DFT results

| Compound | Space group | Case | Method | Remark | Result | experimental value |
|---|---|---|---|---|---|---|
| ordered AlAs0.5Sb0.5 | No. 160 | biaxially strained by +0.8% in the (10-10) plane | revPBE+D3(BJ) | - | volume 26 Å³ per atom | - |
| HfZrSnO6 | P3m1 | - | PBE | - | calculated smallest direct gap 3.022 eV | - |
| TiMgO3 | No. 12 | biaxially strained by +4.5% in the (001) plane | PBEsol | - | volume 11 Å³ per atom | unstrained TiMgO3 (R-3): volume 10.25 Å³/atom (diffraction) |
| GeSi2O6 | No. 5 | biaxially strained by -3% in the (001) plane | PBEsol | - | volume 12 Å³ per atom | - |
| NaLiNbSe2 | P3m1 | - | PBE | - | volume 22 Å³ per atom | - |
| ordered Cd0.5Hg0.5S | No. 8 | +1% strain applied along the [100] axis | PBEsol | doubtful: the gap is so narrow that the bands may be inverted | mean electron effective mass 0.03 electron masses | - |
| TaAsCl | No. 160 | under 0.5 GPa pressure | PBE+D3(BJ) | - | lattice constant a 3.076 Å; lattice constant c 41.92 Å; density 8.453 g/cm³; mean distance to the nearest neighbour 2.615 Å; shortest distance from Cl to its first shell of neighbours 2.526 Å; longest distance from Cl to its first shell of neighbours 2.527 Å | - |
| Ni5Lu | No. 191 | - | PBE | - | density of states within about 0.2 eV of the Fermi level 0.982 states/eV per atom; spin polarisation near the Fermi level -39.87 %; largest spin moment on one atom 0.421 μB | - |
| Ti | Im-3m | - | GFN1-xTB (tight binding) | - | elastic constant C11 105.6 GPa; elastic constant C12 147.5 GPa; elastic constant C44 92.38 GPa | - |
| diamond cubic Si | Fd-3m | - | PBE | - | volume 20 Å³ per atom | volume 20.02 Å³/atom (298 K, diffraction) |
| Ru2PtAg | P3m1 | at 4 GPa | LDA | - | density of states within about 0.4 eV of the Fermi level 0.657 states/eV per atom | - |
| Mn2Fe3 | Fmmm | - | MACE-MPA-0 (machine-learned potential) | without LO-TO splitting | highest zone-center phonon frequency 235 cm⁻¹ | - |
| ordered Al0.5Ga0.5Sb | No. 156 | - | PET-MAD-S 1.6 (machine-learned potential) | - | volume 29 Å³ per atom | - |
| PbMgSSe | Pm | at 1 GPa | rev-vdW-DF2 | - | lattice constant a 4.107 Å; lattice constant b 4.082 Å; lattice constant c 11.55 Å; density 5.874 g/cm³; mean distance to the nearest neighbour 2.733 Å; shortest distance from Mg to its first shell of neighbours 2.574 Å | - |
| InAlPBi | Pmm2 | - | PET-MAD-S 1.6 (machine-learned potential) | without LO-TO splitting | highest zone-center phonon frequency 361 cm⁻¹ | - |
| Mg | Fm-3m | - | SevenNet-l3i5 (machine-learned potential) | - | bulk modulus 36 GPa | Mg (hcp, P63/mmc): bulk modulus 35.4 GPa (polycrystal) |
| L12 Rh3Nb | - | under 7.5 GPa pressure | PBEsol | - | lattice constant a 3.814 Å; density 12.02 g/cm³; mean distance to the nearest neighbour 2.697 Å; mean distance from the Rh site to its 12 nearest neighbours 2.697 Å | Rh3Nb (Pm-3m) at ambient pressure: a = 3.865 Å (diffraction) |
| Mo4ZrHfN6 | No. 149 | +1% biaxial (0001) strain at constant perpendicular cell length | PBE | - | density of states within about 0.4 eV of the Fermi level 0.330 states/eV per atom | - |
| Ga3AlN2P2 | P3m1 | +2% biaxial strain in the (11-20) plane | PBEsol | - | strain normal to the (11-20) plane -1.521 % | - |
| GeBi2Ga2Te7 | No. 156 | - | r2SCAN+rVV10 | - | volume 30 Å³ per atom | - |
| AsNbO4 | No. 115 | - | PBEsol | - | volume 11 Å³ per atom | - |
| ordered AlSb0.5P0.5 | No. 187 | - | PBE+D3(BJ) | doubtful | formation energy 0.4 eV per atom | - |
| ordered Ga0.25Al0.75N | No. 156 | +0.8% strain applied along the [0001] axis | PBEsol | - | volume 11 Å³ per atom | - |
| GaLiCl4 | - | atomically thin sheet | PBE+D3(BJ) | - | ionization potential 7.9 eV | - |